DFT results

crystal; symmetry; system; experiment; method; volume [Å³ per atom]
half-Heusler LuNiSb; -; at 4 GPa; LuNiSb (F-43m) at ambient pressure: volume 20.04 Å³/atom (diffraction); DFT (LDA); 18.4
Br1 Cl1 Fr1; C2/m, #12; -; -; PET-MAD-S 1.6 (machine-learned potential); 40.4
Ge4 Ta3 Ti1 Zr4; I-42m, #121; -; -; r²SCAN+SOC; 18.5
C2 Si3; Imm2, #44; -; -; PET-OMAD-S (machine-learned potential); 12.0
NiAs-type CrTe; P6_3/mmc, #194; -; volume 21.31 Å³/atom (diffraction); optB86b-vdW; 22.1
Cu1 La1 S3 Sn1; P2_1/m, #11; -; -; DFT (PBEsol); 22.8
Ge1 Hf3 O8; Pmmm, #47; -; -; r²SCAN+rVV10; 11.7
double perovskite Sr2AlTaO6; Fm-3m; -; -; MS2; 11.8
Li2 Ta3; I4/mmm, #139; -; -; HISS; 17.5
O1 Se2 Sr3; P-3m1, #164; -; -; DFT (PBEsol); 24.8
Mg4 S1 Se1 Te2; P3m1, #156; -; -; DFT (LDA); 27.6
F14 Nb1 Sr2 Ta1; Pm, #6; -0.75% biaxial strain parallel to (001); -; DFT (PBEsol); 13.0